PET-OMAD-S+D3(BJ) (machine-learned potential) run on YAgO2 (P63/mmc), +1.2% biaxial strain in the (0001) plane finished: elastic strain energy = 2.776 meV atom⁻¹, half-trace of the in-plane stress tensor (compression negative) = 2.284 GPa
PBE+U run on Ni3Bi2PtO8 (P-1) finished: magnetization M = 0.14 μB/atom
LDA run on RuPtNi2Ge4 (Pm), biaxially strained by +1.5% in the (010) plane finished: D(E) averaged from about 0.2 eV below to about 0.2 eV above EF = 0.303 states/eV per atom, half-trace of the in-plane stress tensor (compression negative) = 3.043 GPa
PET-OMat-S (machine-learned potential) run on Ru2CoNi (P-6m2) (remark: without LO-TO splitting) finished: highest Γ-point phonon frequency = 274 cm-1
SevenNet-0 (machine-learned potential) run on TaWRh3Co3 (P-4m2) finished: mean atomic volume = 13.5 Å^3/atom
modified Tersoff (force field) run on hexagonal diamond Si (P63/mmc), -0.5% uniaxial strain along [1-100] (remark: without LO-TO splitting) finished: highest Γ-point phonon frequency = 625 cm-1; vs experimental value: unstrained Si (4-layer polytype, P63/mmc): highest zone-centre phonon 516 cm⁻¹ (powder, Raman at room temperature)
PBEsol run on Ag2H2OSe (Pm) finished: mean first-shell distance ⟨R⟩ for the Se site = 1.526 Å
PBEsol run on Sr3HfTiO7 (I4mm), +1.5% [001] uniaxial strain finished: calculated band gap = 1.86 eV